LuPt2Si2 in I4/mmm / OFR2 / N(E) within ~0.2 eV of E_F: 0.565 states/eV per atom
CsK₂RbSe₂ in P4mm / LDA / stiffness matrix element C33: 36.67 GPa / stiffness matrix element C44: 7.73 GPa / Poisson's ratio ν_H in the Hill approximation: 0.319 / longitudinal sound speed in the polycrystalline material: 3.062 km/s / isotropic aggregate V_S: 1.579 km/s / elastic Debye temperature θ_D: 161.5 K
AuGaMg₆ in I4/mmm / HSE06 / N(E) within ~0.2 eV of E_F: 0.307 states/eV per atom
α′-Ga₂S₃ in Cc, -1.5% uniaxial strain along [010], other dimensions held / r2SCAN / lowest optical-branch frequency at the BZ center (negative for an imaginary mode): 73.02 cm-1
Ti4AgAl3 in Pmmm / PET-OMAD-S (machine-learned potential) / lowest optical-branch frequency at the BZ center (negative for an imaginary mode): 109.0 cm-1
CaF₆MgRb₂ in Fm3̄m, at 1.5 GPa / LDA / lowest optical-branch frequency at the BZ center (negative for an imaginary mode): 64.56 cm-1
Ga₂In₃N₈Sc₃ in P2/m, +1.2% biaxial strain in the (010) plane / PBEsol / lowest optical-branch frequency at the BZ center (negative for an imaginary mode): -31.81 cm-1 / average electronic part of the relative permittivity: 9.774 / n_∞ (orientational average): 3.126
galena (PbS) / LDA / average volume per atom: 24.5 Å^3/atom; vs experimental value: volume 25.98 Å³/atom (200 K, diffraction)
Hf2GaAs3 in P-4m2 / r2SCAN / average volume per atom: 18.5 Å^3/atom
CrSi₂ in Fddd, +3% biaxial strain in the (001) plane / AM05 / average volume per atom: 12.0 Å^3/atom; vs experimental value: unstrained CrSi2 (P6422): volume 12.02 Å³/atom (diffraction)
BiHf₂NaO₆ in Imm2, +2% uniaxial strain along [001], other dimensions held / PBEsol (remark: without LO-TO splitting) / highest optical phonon frequency at Γ: 772 cm-1
AuSi in Immm / LDA (remark: doubtful: it includes the strain energy of another functional's geometry) / E_f: 0.05 eV per atom
CaF₄Pb in I4₁/amd / PBEsol / ε_s: 15.3
Gd₂MnNi₂ in Immm / MS-B86bl / N(E) within ~0.2 eV of E_F: 0.857 states/eV per atom / DOS spin polarization near E_F: 27.06 % / maximum local spin moment: 7.098 μB
Hf₂O₇Ra₂Sr in I4/mmm, on the lattice of Ba2SrHf2O7 / PET-MAD-S 1.6 (machine-learned potential) (remark: without LO-TO splitting) / highest optical phonon frequency at Γ: 791 cm-1
coesite (SiO2) in C2/c, -1.2% biaxial strain in the (100) plane / LMBJ / calculated band gap: 8.50 eV; vs experimental value: unstrained SiO2 (amorphous, fused silica): band gap 9.0 eV (298 K)